{"compound": "lanthanum orthoniobate", "space_group": "P2_1, monoclinic", "system": "lattice parameters set to YNbO4 values", "method": "GGA-PBE", "electron band mass [m0]": 0.98}
{"compound": "demicheleite-(Br) (BiSBr)", "space_group": "Pnma", "system": "+2% biaxial strain in the (010) plane", "method": "PBE+D3(BJ)", "cell volume per atom [Å3/atom]": 28, "experiment": "unstrained BiSBr (Pnma): volume = 26.00 Å³/atom (diffraction)"}
{"compound": "Se", "space_group": "P3121", "method": "PBE+D3(BJ)", "lattice parameter a [Å]": 4.059, "lattice parameter c [Å]": 5.135, "density [g cm⁻³]": 5.368, "nearest-neighbor distance averaged over all atoms [Å]": 2.445, "experiment": "a = 4.366, c = 4.954 Å (γ, A8, 298 K), density = 4.82 g/cm³ (298 K)"}
{"compound": "La2FeAlO6", "space_group": "P4/mmm, tetragonal", "system": "under 5 GPa pressure", "method": "r²SCAN", "density of states within about 0.2 eV of the Fermi energy [states/eV per atom]": 0.235, "spin polarisation near the Fermi level [%]": -50.41}
{"compound": "titanium orthosilicate", "space_group": "C2/m, monoclinic", "system": "uniaxial strain ε = +1.5% along [010]", "method": "GGA-PBEsol", "electron band mass [m0]": 1.23}
{"compound": "Sc2InAl2N5", "space_group": "R-3m, rhombohedral", "method": "GGA-PBEsol", "electron band mass [m0]": 0.40}
{"compound": "CoCu3", "space_group": "R-3m, rhombohedral", "method": "LAK", "magnetization M [Bohr magnetons per atom]": 0.5}
{"compound": "SnHfO4", "space_group": "Cmmm, orthorhombic", "method": "MACE-MPA-0 (machine-learned potential)", "formation energy per atom [eV atom⁻¹]": -2.7}
{"compound": "TiCoNiSi3", "space_group": "R3m, rhombohedral", "system": "(0001) in-plane biaxial strain of -1%", "method": "revPBE", "density of states within about 0.2 eV of the Fermi energy [states/eV per atom]": 0.450}
{"compound": "ordered Ga0.5Sc0.5N", "space_group": "P-4m2, tetragonal", "system": "lattice parameters set to GaAlN2 values", "method": "GGA-PBEsol", "nearest-neighbor distance averaged over all atoms [Å]": 1.898, "average distance from the Sc site to its 4 nearest neighbors [Å]": 1.972}
{"compound": "LiCuCl2", "space_group": "P4/mmm, tetragonal", "method": "PBE+D3", "computed E_gap [eV]": 0.2}
{"compound": "ordered Ge1.5Si1.5N4", "space_group": "Pm, monoclinic", "system": "(100) in-plane biaxial strain of +2%", "method": "GGA-PBE", "cell volume per atom [Å3/atom]": 12}
{"compound": "CoHfF6", "space_group": "Fm-3m, cubic", "method": "r2SCAN+rVV10", "remark": "doubtful: the run may have ended in a false, metastable or unconverged electronic or spin state", "density of states within about 0.2 eV of the Fermi energy [states/eV per atom]": 0.971}
{"compound": "RhNiAl2", "space_group": "P4/mmm", "method": "LAK", "density of states within about 0.2 eV of the Fermi energy [states/eV per atom]": 0.524, "mean Fermi speed [10⁵ m/s]": 5.085}
{"compound": "CuGaBr4", "space_group": "C2/m, monoclinic", "method": "MACE-MPA-0+D3(BJ) (machine-learned potential)", "formation energy per atom [eV atom⁻¹]": -0.8}
{"compound": "MgTaNbO6", "space_group": "P-421m", "system": "+3% biaxial strain in the (100) plane, other dimensions held", "method": "GGA-PBEsol", "remark": "doubtful", "electron band mass [m0]": 1.71}
{"compound": "Cu2PBr", "space_group": "P-6m2, hexagonal", "method": "LDA", "remark": "doubtful: it includes the strain energy of another functional's geometry", "formation energy per atom [eV atom⁻¹]": 0.1}
{"compound": "HfSnS4", "space_group": "Pc", "method": "PET-OMat-S (machine-learned potential)", "bulk elastic modulus [GPa]": 79}
{"compound": "YInAlN3", "space_group": "Imm2, orthorhombic", "method": "GGA-PBE", "electron band mass [m0]": 0.15}
{"compound": "HfCoNiSi2", "space_group": "C2, monoclinic", "method": "GGA-PBE", "density of states within about 0.4 eV of the Fermi energy [states/eV per atom]": 0.597}
{"compound": "silicon(IV) oxide", "space_group": "C2/c, monoclinic", "method": "HSE06@PBE", "computed E_gap [eV]": 7.4, "experiment": "SiO2 (phase not stated): band gap = 8.6 eV (bulk)"}
{"compound": "WMoO6", "space_group": "P4/mmm", "system": "at 16 GPa", "method": "AM05+U", "cell volume per atom [Å3/atom]": 13}
{"compound": "Ta3Ga2", "space_group": "P4/mbm, tetragonal", "method": "PET-OMat-S (machine-learned potential)", "cell volume per atom [Å3/atom]": 17}
{"compound": "Ni4PdCuSn2", "space_group": "R-3m, rhombohedral", "method": "MACE-MPA-0 (machine-learned potential)", "formation energy per atom [eV atom⁻¹]": -0.2}